Simulation summary

- MgHfN2 in I4_1/amd: r2SCAN+rVV10 energy of formation -1.74 eV per atom
- GaGe2P in R3m: HSE06 (remark: without LO-TO splitting) top optical phonon 377 cm⁻¹
- NdTiTaO6 in Pna2_1: r2SCAN density 7.05 g/cm³, energy above competing phases -17 meV/atom
- beryllium hydride (101) in I-42d, another cut: r2SCAN (remark: may be polar) surface energy 1.59 J/m²
- thallium tetrachloroaurate in C2/c, gap: HSE06, wavelength: 589, thickness: 500: an independent-particle absorption spectrum (r2SCAN+rVV10, shifted to HSE06's gap) computed height of the onset of absorption above the band gap 0.68 eV, spread of the onset of absorption between polarisations 0.63 eV, absorption coefficient at 589 nm 0.47 per μm, limiting solar efficiency of a film 500 nm thick 13.3 %, refractive index at 589 nm 2.27, birefringence at 589 nm 0.576
- Si5H3Cl in P3, temperature: 300, doping: 20: scattering in proportion to the density of states in r2SCAN Seebeck coefficient with 10²⁰ electrons per cm³ at 300 K, with scattering in proportion to the density of states -214 μV/K, Seebeck coefficient with 10²⁰ holes per cm³ at 300 K, with scattering in proportion to the density of states 156 μV/K
- Rb3V5O14 in P31m: HSE06 computed band gap 3.49 eV
- sodium tetrathiotantalate in P-42_1c: r2SCAN+rVV10 volume 22.5 Å³ per atom
- ScZn9Sb2 in P321: r2SCAN+rVV10, from the Fermi surface mean plasma frequency 4.95 eV
- CsPbBiS3 in P2_1/m: r2SCAN+rVV10 energy of formation -0.84 eV per atom
- thallium hexafluoroantimonate in R-3: r2SCAN density 5.66 g/cm³, energy above competing phases -169 meV/atom, cohesive energy 3.71 eV/atom
- Zr2SiSb3 in P-4m2: r2SCAN phonon-limited resistivity at 300 K along the best direction in r2SCAN 21.56 μΩ cm, ratio of the highest to the lowest resistivity by direction in r2SCAN 5.81, phonon-limited resistivity at 77 K by Ziman's formula in r2SCAN 4.68 μΩ cm, rise of the phonon-limited resistivity with temperature at 300 K in r2SCAN 0.36 % per K, Drude lifetime of the electrons at 300 K 14.3 fs, plasma energy in r2SCAN 3.38 eV
- PtTeI in P42/mmc: r2SCAN+rVV10 density 8.46 g/cm³, energy above competing phases -38 meV/atom, cohesive energy 3.71 eV/atom, states at Fermi level 0.28 per eV per atom
- rubidium scandium double tungstate in P-3m1: HSE06, of the electrons alone, at long wavelengths birefringence 0.043, refractive index 1.644
- dilithium tetrachlorozincate in I-42m: r2SCAN electronic permittivity 2.61
- AlICl4 in C2/c: r2SCAN+D4 net moment 0.00 μB per atom
- LiGaSiTe4 in I-4: HSE06 energy of formation -0.47 eV per atom
- ThMn2Al5 in Immm: r2SCAN root-mean-square Fermi velocity 4.79 10⁵ m/s, excess of the majority spin's squared plasma frequency over the minority's 4.9 eV²
- NaTl-type LiZn: r2SCAN resistivity at 300 K of a square wire 8 nm wide in r2SCAN 17.5 μΩ cm
- wurtzite boron phosphide in P6_3mc: r2SCAN, at 300 K with vibrations volume at 300 K with vibrations by r2SCAN 11.79 Å³ per atom [measured: BP (F-43m): volume = 11.68 Å³/atom (diffraction)]
- InAl4P5 in I-4: r2SCAN+rVV10 density-of-states mass of the electrons 0.62 mₑ, electron mass in the lightest direction 0.33 mₑ, electron mass in the heaviest direction 0.42 mₑ, electrons' distance to the next band at their edge 0.69 eV, density-of-states mass of the holes 2.23 mₑ, hole mass in the lightest direction 0.60 mₑ
- Ba3Sr in P6_3/mmc: r2SCAN volume 64.2 Å³ per atom
- LiCuSb in F-43m: anisotropic Eliashberg theory in r2SCAN superconducting temperature by anisotropic Eliashberg theory in r2SCAN 0.0 K
- TlNi2S3 in R-3m: HSE06 computed band gap 1.25 eV
- Th2AlH5 in I4/mcm: r2SCAN+rVV10 energy of formation -0.41 eV per atom
- NaLiWO4 in Cmcm: r2SCAN density 4.86 g/cm³, energy above competing phases 80 meV/atom, cohesive energy 5.44 eV/atom
- K3HTe in Pm-3m: r2SCAN+rVV10 change of the mean refractive index with pressure 9.79 10⁻³ per GPa, largest stress-optic coefficient 11.1 per TPa, largest acousto-optic figure of merit for longitudinal sound 2.35 10⁻¹⁵ s³/kg, largest Brillouin figure n⁷p²/ρv 56.2 10⁻⁹ m² s/kg
- CsNaHfO3 in I4mm: HSE06 computed least direct gap 5.66 eV
- KLaSiS4 in P2_1: HSE06 computed least direct gap 3.82 eV
- Ca3Tl8O4 in P-3m1: r2SCAN net moment 0.00 μB per atom
- Ca2NiAs in Cmcm: r2SCAN density 4.22 g/cm³, energy above competing phases 233 meV/atom, cohesive energy 3.60 eV/atom, states at Fermi level 0.29 per eV per atom
- zinc gallate in Imma: r2SCAN volume 10.3 Å³ per atom